Relaxed structures from a DFT study of Sn on Zr's site in ZrO2 (P21/c); neutral

They can include metastable forms, forms that only their symmetry keeps from distorting, and reference structures, such as a clean host or a free molecule. Many lattices were held, and may come from another functional.

A supercell with the defect (48 O, 1 Sn and 23 Zr atoms), relaxed in HSE06:
72
Lattice="6.0068 -5.2037 -5.2576 6.0068 5.2037 -5.2576 9.4308 0 5.2269" pbc="T T T"
Sn 12.947 0.17 -8.931
O 11.381 1.294 -8.05
O 11.835 -1.339 -7.768
O 8.543 0.901 -7.088
O 13.694 0.877 -7.081
Zr 10.24 -0.232 -6.782
Zr 15.421 -0.223 -6.781
Zr 7.324 -2.835 -6.367
Zr 7.348 2.392 -6.357
O 14.208 -1.716 -6.063
O 9.055 3.494 -6.054
O 9.043 -1.723 -6.042
O 10.921 1.262 -5.407
O 16.065 1.265 -5.388
O 16.545 -1.265 -5.156
O 11.371 -1.277 -5.145
O 6.235 -1.24 -5.144
O 6.248 4.013 -5.104
O 8.059 -3.519 -4.469
O 8.106 1.709 -4.467
O 13.245 1.713 -4.473
Zr 9.788 -2.405 -4.161
Zr 14.967 -2.383 -4.18
Zr 9.822 2.815 -4.171
Zr 14.957 2.824 -4.168
Zr 12.055 0.208 -3.751
Zr 6.908 0.223 -3.734
Zr 17.205 0.223 -3.749
O 8.615 -0.897 -3.431
O 13.77 -0.892 -3.445
O 18.907 -0.906 -3.434
O 8.649 4.302 -3.423
O 10.48 -3.873 -2.758
O 10.493 1.33 -2.772
O 15.64 1.337 -2.769
O 5.343 1.338 -2.75
O 5.805 -1.354 -2.517
O 10.947 -1.342 -2.527
O 16.095 -1.336 -2.537
O 10.959 3.862 -2.523
O 12.803 -4.313 -1.857
O 12.822 0.891 -1.86
O 2.53 0.891 -1.843
O 7.672 0.885 -1.839
Zr 14.534 -0.213 -1.553
Zr 4.238 -0.222 -1.538
Zr 9.389 -0.219 -1.544
Zr 6.49 -2.822 -1.114
Zr 11.624 -2.814 -1.118
Zr 6.486 2.378 -1.099
Zr 11.639 2.379 -1.125
O 8.198 -1.716 -0.809
O 13.328 -1.697 -0.822
O 13.364 3.491 -0.818
O 15.155 -3.883 -0.214
O 10.07 1.267 -0.151
O 15.207 1.296 -0.15
O 4.91 1.259 -0.125
O 5.382 -1.27 0.106
O 10.519 -1.267 0.103
O 12.389 -3.494 0.771
O 7.244 1.71 0.784
O 12.398 1.709 0.764
Zr 14.117 -2.396 1.055
Zr 14.102 2.828 1.073
Zr 6.044 0.217 1.51
Zr 11.207 0.213 1.497
O 7.76 -0.885 1.809
O 12.912 -0.898 1.802
O 9.635 1.331 2.462
O 10.088 -1.336 2.734
Zr 8.522 -0.191 3.704
